With rev-vdW-DF2, we obtain for ZnHgS2 [P2_1/m] a hole mass (harmonic mean over directions) of 0.286 m_e. Calculations on Ta2Se5 [Pmmn] with r2SCAN+rVV10 yield a formation energy of -0.53 eV per atom. With r²SCAN, we obtain for HfIr3 [Pm-3m] (at 2 GPa) a volume of 15.2 Å³ per atom. Measurements on HfIr3 (Pm-3m) at ambient pressure find a volume of 15.23 Å³/atom (diffraction). With HSE, we obtain for SbNO [I2_12_12_1] (uniaxial [001] strain of -4.5%) a longest distance from N to its first shell of neighbours of 1.918 Å and a mean transverse strain of 1.587 %.